Calculated properties

Q: What does r2SCAN+D3(BJ) give for VTi3Te8 (R-3m)?
A: The lattice constant a is 7.467 Å and the lattice constant c is 20.58 Å.

Q: What does HSE06 give for the Au(Ge) defect in strontium orthogermanate (P21/c) (on 1 of 4 sublattice sites)?
A: The lattice constant a is 5.917 Å, the lattice constant b is 7.279 Å, the lattice constant c is 11.38 Å, the mean distance from the doped site to its 4 nearest neighbours is 1.949 Å and the change in volume per atom is 3.022 %.

Task: estimate the r2SCAN result for RuMoNb2 (Fm-3m).
Answer: lattice constant a 6.373 Å

Q: What does HSE06 give for hafnium germanate (I41/amd)?
A: The lattice constant a is 6.645 Å, the lattice constant c is 6.233 Å, the density is 7.605 g/cm³, the mean distance to the nearest neighbour is 1.798 Å and the mean distance from Ge to its 4 nearest neighbours is 1.737 Å.

Q: What does r2SCAN give for GaZnRhIr (F-43m)?
A: The lattice constant a is 5.997 Å.

Task: estimate the r2SCAN result for the Ga(Sn) defect in SnBi2CaO6 (R3) (on 1 of 4 sublattice sites).
Answer: lattice constant a 5.842 Å, lattice constant c 14.77 Å, mean distance from the doped site to its 6 nearest neighbours 2.039 Å and change in volume per atom -1.859 %

Task: estimate the r2SCAN result for a 2D sheet of V2TiSe6.
Answer: lattice constant a 3.439 Å, lattice constant b 17.97 Å and height between the outermost atoms 3.136 Å

Q: What does r2SCAN give for Cu2Pd7 (P-31m)?
A: The lattice constant a is 4.722 Å and the lattice constant c is 6.642 Å.

Q: What does r2SCAN give for Rh substituting for Ta in D022 TaPd3 (I4/mmm) (1 in 9)?
A: The lattice constant a is 3.898 Å, the lattice constant c is 7.963 Å, the mean distance from the doped site to its 12 nearest neighbours is 2.787 Å and the change in volume per atom is -0.374 %.

Q: What does r2SCAN give for the Fe(Ge) defect in Mn2Ge (P63/mmc) (on 1 of 12 sublattice sites)?
A: The lattice constant a is 4.262 Å, the lattice constant c is 5.289 Å, the mean distance from the doped site to its 11 nearest neighbours is 2.669 Å and the change in volume per atom is 1.123 %.

Q: What does r2SCAN give for VNb8 (I4/mmm)?
A: The lattice constant a is 9.821 Å and the lattice constant c is 3.270 Å.

Task: estimate the r2SCAN result for the Mg(Al) defect (site 5 of 7) in Al7As6Sb (Cm) (on 1 of 21 sublattice sites).
Answer: lattice constant a 13.57 Å, lattice constant b 4.022 Å, lattice constant c 12.31 Å, mean distance from the doped site to its 4 nearest neighbours 2.577 Å and change in volume per atom 0.554 %

Task: estimate the r2SCAN result for the P(O) defect in Cu3YO4 (Pm-3n) (on 1 of 16 sublattice sites).
Answer: lattice constant a 5.662 Å, mean distance from the doped site to its 3 nearest neighbours 2.159 Å and change in volume per atom 3.863 %

Task: estimate the r2SCAN result for Si substituting for P (next to 1 B) in GaBPSb (Cm) (1 in 6).
Answer: lattice constant a 19.63 Å, lattice constant b 3.724 Å, lattice constant c 6.646 Å, mean distance from the doped site to its nearest neighbour 1.995 Å and change in volume per atom 0.356 %

Task: estimate the r2SCAN result for the Fe(Ga) defect (site 6 of 7) in AlGa7P2As6 (R3m) (on 1 of 21 sublattice sites).
Answer: lattice constant a 3.968 Å, lattice constant c 77.81 Å, mean distance from the doped site to its 4 nearest neighbours 2.420 Å and change in volume per atom -0.047 %

Task: estimate the r2SCAN result for YAsTe (Pnma).
Answer: lattice constant a 18.43 Å, lattice constant b 4.054 Å and lattice constant c 4.125 Å

Task: estimate the PBEsol result for SnPd2 (Pnma).
Answer: lattice constant a 5.615 Å, lattice constant b 4.333 Å, lattice constant c 8.110 Å, density 11.16 g/cm³, mean distance to the nearest neighbour 2.680 Å and mean distance from Sn to its 10 nearest neighbours 2.775 Å
When it is measured, a = 5.662 Å (X-ray diffraction, on the paper's own axes) and the density is 11.08 g/cm³ (paolovite, calculated from cell, X-ray).

Q: What does r2SCAN give for PdLaMgSi2 (I-4m2)?
A: The lattice constant a is 4.224 Å, the lattice constant c is 10.84 Å, the density is 5.596 g/cm³, the mean distance to the nearest neighbour is 2.636 Å and the shortest distance between two atoms is 2.380 Å.

Task: estimate the HSE06 result for the Rb(Sr) defect in strontium dialuminate (C2/c) (on 1 of 4 sublattice sites).
Answer: lattice constant a 13.13 Å, lattice constant b 9.189 Å, lattice constant c 5.535 Å, mean distance from the doped site to its 7 nearest neighbours 2.831 Å and change in volume per atom 2.346 %

Q: What does r2SCAN give for In5GaP3As3 (Pmm2)?
A: The lattice constant a is 4.188 Å, the lattice constant b is 4.195 Å and the lattice constant c is 17.83 Å.

Task: estimate the PBEsol result for Bi substituting for Pt in L12 PtNi3 (Pm-3m) (1 in 8).
Answer: lattice constant a 3.620 Å, mean distance from the doped site to its 12 nearest neighbours 2.619 Å and change in volume per atom 1.699 %

Task: estimate the HSE06 result for the Nb(Si) defect in wadsleyite (magnesium orthosilicate) (on 1 of 4 sublattice sites).
Answer: lattice constant a 5.786 Å, lattice constant b 11.75 Å, lattice constant c 8.275 Å, mean distance from the doped site to its 4 nearest neighbours 1.916 Å and change in volume per atom 4.722 %

Task: estimate the r2SCAN result for the Ac(Ba) defect in barium yttrium oxide (Cmcm) (on 1 of 4 sublattice sites).
Answer: lattice constant a 3.427 Å, lattice constant b 11.28 Å, lattice constant c 11.33 Å, mean distance from the doped site to its 6 nearest neighbours 2.610 Å and change in volume per atom -1.044 %

Task: estimate the r2SCAN result for ordered Cd0.5Zn0.5Te (C2).
Answer: lattice constant a 6.323 Å, lattice constant b 19.07 Å, lattice constant c 6.324 Å and β of the conventional cell 90.03 °